First-principles data

## TaMo in Cmmm, no. 65, (100) surface plane, 11.2 Å film
PBEsol results
mean nearest-neighbour (NN) spacing: 2.677 Å
film thickness (nucleus to nucleus): 9.469 Å
closest atom–atom distance: 2.607 Å

## BaCd2P2 in P-3m1, no. 164
LAK results
theoretical E_g: 1.53 eV
experiment: band gap 1.46 eV (powder, photoluminescence)

## MnPdNiAl in P4mm, no. 99
PBEsol results
magnetic moment per atom: 1.06 Bohr magnetons per atom

## In3Sb3SeTe4S4 in Cm
PBE+D3(BJ) results
mixing enthalpy with respect to Cm In3Sb3SeTe8 and Cm In3Sb3SeS8: 16.69 meV per atom

## KLaSiS4 in P21/m, no. 11
PBEsol results
theoretical largest energy gap near the Fermi level: 2.458 eV
theoretical E_gap (HOMO-LUMO): 2.458 eV

## ordered GaSb0.75P0.25 in P-43m, no. 215, point defect Cd_Ga, 1 in 16
PBEsol results
substitutional energy: 0.64 eV

## In2AlAsSb2 in P3m1, no. 156, (11-20) surface plane, 9.0 Å film
PBEsol results
remark: doubtful: it includes the strain energy of another functional's geometry
surface formation energy: 0.52 J m⁻²

## Ba2TiTaO6 in P4/mmm, no. 123, point defect V_O^0 (next to 2 Ta), 30-atom cell, from the pure elements
PBE results
remark: doubtful: it includes the strain energy of another functional's geometry
defect formation enthalpy ΔH_f: 6.64 eV

## Hf2MoWO10 in Cm, no. 8
CHGNet 0.3.0 (machine-learned potential) results
mean atomic volume: 14.2 Å³/atom

## molybdenum mononitride in P3m1, no. 156, point defect O_i^0, 36-atom cell
PBEsol results
largest displacement of a host atom: 0.620 Å

## ZrWTi2C4 in R-3m, no. 166
PET-OMat-S (machine-learned potential) results
bulk modulus B_0: 261 GPa

## wurtzite aluminum nitride in P63mc, no. 186, point defect V_Al^0, 36-atom cell
PBE results
total spin moment per cell: 3.001 Bohr magnetons
maximum spin magnetic moment on a single atom: 0.417 Bohr magnetons

## ScGeBiTe4 in R3m, no. 160
LDA results
bulk modulus B_0: 44 GPa

## IrPtSi2 in Pmn21, no. 31, (100) surface plane, 5.3 Å film
PBE results
N(E) within ~0.4 eV of E_F: 0.428 states/eV per atom

## Sc2InN3 in P-3m1, no. 164
PBEsol results
mean atomic volume: 11.6 Å³/atom

## Al5P4As in I-4, (100) surface, 13.2 Å film
PET-OMAD-S+D3(BJ) (machine-learned potential) results
surface formation energy: 1.79 J m⁻²

## AlSb in R-3m, sheet, 1 layer
optB88-vdW results
remark: doubtful
work function φ: 4.72 eV
experiment: AlSb (zincblende, F-43m): work function 4.86 eV

## LaBi2FeO6 in R3, no. 146, point defect Fe_Bi^0 (site 1 of 2), 30-atom cell
PBE results
total spin moment per cell: 20 Bohr magnetons
maximum spin magnetic moment on a single atom: 4.143 Bohr magnetons

## Mg17Tl6Al6 in C2, neutral Mg vacancy (site 2 of 9), 29-atom cell
LDA results
average outward displacement of the defect's nearest neighbors: -0.046 Å
largest displacement of a host atom: 0.499 Å

## ordered InTe0.5Se0.5 in Cm, no. 8, 2D sheet, 1 layer
r2SCAN+D3(BJ) results
effective mass of electrons: 0.19 m_0

## Hf2SSeTe2 in Cm, no. 8, point defect V_S^0 (site 1 of 2), 24-atom cell, from the pure elements
r2SCAN+D3(BJ)-ATM results
remark: doubtful: it includes the strain energy of another functional's geometry
defect formation enthalpy ΔH_f: 4.85 eV

## ThCr2Si2-type YIr2Si2, (100) surface plane, 10.0 Å film
r²SCAN results
work function φ: 4.50 eV

## Pd3PtGe2Si2 in Pm, no. 6
PET-MAD-S 1.6 (machine-learned potential) results
bulk modulus B_0: 139 GPa

## ordered Ge0.5Si0.5O2 in C2221, no. 20, point defect In_Si, 1 in 4
PBEsol results
lattice parameter along the a axis: 7.299 Å
lattice parameter b: 7.145 Å
lattice parameter c: 7.179 Å
mean dopant–neighbour distance over the 4 closest atoms: 2.027 Å
volume change per atom: 6.970 %

## ordered Hf0.25Zr0.75S2 in C222, no. 21
HSE06 results
theoretical E_g: 1.16 eV

## 4H-tin disulfide, 2D sheet, 2 layers
PBEsol+D3(BJ) results
CBM depth below vacuum: 5.26 eV
experiment: SnS2 (P-3m1): electron affinity 4.16 eV (single crystal, 300 K, slight surface contamination, possible band bending, XPS and IPES)

## Zn2CdHg3Te6 in Cm, (010) surface, 6.7 Å film
HSE06 results
theoretical E_g: 2.30 eV

## RuCoNiGe6 in Imm2, no. 44, (110) surface plane, 13.1 Å film
SevenNet-l3i5 (machine-learned potential) results
surface formation energy: 0.75 J m⁻²

## alpha-cristobalite silica in P41212, no. 92, (100) surface plane, 5.0 Å film
PBEsol results
surface formation energy: 0.66 J m⁻²
experiment: SiO2 (phase not stated): mean surface energy 0.287 J/m²

## WSiC2 in R3m, no. 160, (11-20) surface plane, 9.3 Å film
PBE+rVV10L results
N(E) within ~0.2 eV of E_F: 0.402 states/eV per atom

## Ga2Al4AsPSb4 in P3m1
PBE results
formation enthalpy: -0.23 eV/atom

## Ni2CdPb in P-6m2, no. 187
PBEsol results
remark: doubtful: it includes the strain energy of another functional's geometry
formation enthalpy: 0.01 eV/atom